DFT results

Q: What does r²SCAN give for Heusler Mn2VAl in Fm-3m?
A: The average volume per atom is 14 A^3/atom.

Measurements on Na2S2 (R-3m) find a volume of 26.23 Å³/atom (diffraction).
Q: What does vdW-DF3-opt2 give for β-Na2S2?
A: The average volume per atom is 22 A^3/atom.